1. cobalt nickel silicide (Co3Ni5Si8) (Pm), +2% uniaxial strain along [001]: LAK calculated band gap 0.00 eV
2. yttrium antimonide (YSb) (F-43m): LAK energy relative to the rocksalt structure 436.4 meV/atom
3. RbLaV2O7 (P4/mmm): PBE+U volume 13.9 Å³/atom
4. TaSi3Ge4 (P-43m): PBE volume 23.4 Å³/atom
5. Ag3Cu3Sn2 intermetallic (Pmm2), at 10 GPa: PBEsol density of states within about 0.2 eV of the Fermi level 0.257 states/eV per atom
6. SrBiNO2 (I4/mcm), at 2.5 GPa: PET-OMAD-S (machine-learned potential) volume 14.5 Å³/atom
7. VZr2S2Se4 (C2/m): PBEsol magnetic moment 0.13 μB/atom
8. niobium manganese boride (NbMnB4) (Pmmm), +3% uniaxial strain along [010], other dimensions held: MACE-MPA-0 (machine-learned potential) energy relative to the unstrained cell 7.304 meV/atom, uniaxial stress, positive in tension 9.122 GPa
9. PbMgSeTe (P3m1), at 3 GPa: GW (G0W0@PBE) calculated smallest direct gap 1.571 eV
10. Cr (Im-3m): PBEsol volume 11.2 Å³/atom [experiment: volume 11.99 Å³/atom (diffraction)]
11. PbCd5S2Se4 (Cm), -1.5% uniaxial strain along [010]: LDA calculated band gap 0.57 eV
12. chromium molybdenum nitride (CrMoN2) (Cm), +1.2% biaxial strain in the (100) plane: PBEsol (remark: doubtful: the cells may differ in a second way, such as a distortion that only some of them made, so their differences needn't come from the stated change) mean distance to the nearest neighbour 2.029 Å, shortest distance from Mo to its first shell of neighbours 2.066 Å, longest distance from Mo to its first shell of neighbours 2.178 Å
13. GaAl3N4 (R-3m), -1.5% biaxial strain in the (11-20) plane: PBE energy relative to the unstrained cell 7.912 meV/atom, mean in-plane stress, positive in tension -9.712 GPa
14. barium hafnium titanium oxide (Ba3HfTi2O9) (Pmm2), +1.6% uniaxial strain along [010]: PBEsol electron effective mass 0.72 m_e
15. Bi2OSCl2 (P-4m2), on the lattice of Bi2OSBr2: HSE03 calculated band gap 1.86 eV
16. Ga3AlN4 (Pm), at 15 GPa: PBEsol lattice constant a 5.026 Å, lattice constant b 3.094 Å, lattice constant c 5.354 Å, density 5.827 g/cm³, mean distance to the nearest neighbour 1.876 Å, shortest distance from Al to its first shell of neighbours 1.853 Å
17. rock-salt BN: LDA calculated smallest direct gap 5.818 eV [experiment: BN (hexagonal (layered), P63/mmc): smallest direct gap 6.42 eV (film, 300 K, photocurrent excitation spectroscopy)]
18. Ca2SiO4 (P6_3mc): HSE06@PBE calculated band gap 4.93 eV
19. SnSi2O6 (C2), -2.4% biaxial strain in the (001) plane, other dimensions held: vdW-DF-cx hole mass (harmonic mean over directions) 2.843 m_e, energy relative to the unstrained cell 4.601 meV/atom, mean in-plane stress, positive in tension -2.331 GPa
20. zinc tantalum oxide (ZnTaO3) (Pm-3m): SevenNet-0 (machine-learned potential) (remark: without LO-TO splitting) highest zone-center phonon 508 cm-1
21. zinc telluride (ZnTe) (P6_3mc), +1% biaxial strain in the (0001) plane: HSE06@PBE calculated smallest direct gap 2.085 eV [experiment: unstrained ZnTe (F-43m): band gap 2.26 eV (bulk)]
22. SiGe (Pmma), +3.6% shear strain between [010] and [100]: Tersoff (force field) energy relative to the unstrained cell 3.556 meV/atom, shear stress 1.482 GPa
23. ScAlN2 (P3m1), -2.4% uniaxial strain along [11-20]: GLLB-SC calculated band gap 5.49 eV
24. cubic RbPbBr3: r2SCAN bulk modulus 22 GPa
25. ErEu4Rh6Al18 (F-43m): PBE+U volume 19.9 Å³/atom
26. yttrium aluminum oxide (YAlO3) (P6_3/mmc), on the lattice of InAlO3: PBEsol electron effective mass 0.42 m_e
27. KZnSb (P63mc): PBEsol formation energy -0.27 eV/atom
28. strontium niobium oxide (Sr4Nb2O9) (P-3m1): SevenNet-l3i5 (machine-learned potential) lowest optical phonon at the zone centre (negative if imaginary) -173.2 cm⁻¹
29. PbCdH4 (P4/mmm), at 4 GPa: PBEsol calculated band gap 0.00 eV
30. 2H-WSe2, -1.2% biaxial strain in the (0001) plane: LDA volume 19.3 Å³/atom [experiment: unstrained WSe2 (P63/mmc): volume 20.26 Å³/atom (diffraction)]
31. GaAl2As3 (P3m1), -2% biaxial strain in the (11-20) plane: r2SCAN energy relative to the unstrained cell 9.663 meV/atom, mean in-plane stress, positive in tension -3.376 GPa
32. PtPdSi2 (Pmc21): r2SCAN density of states within about 0.2 eV of the Fermi level 0.232 states/eV per atom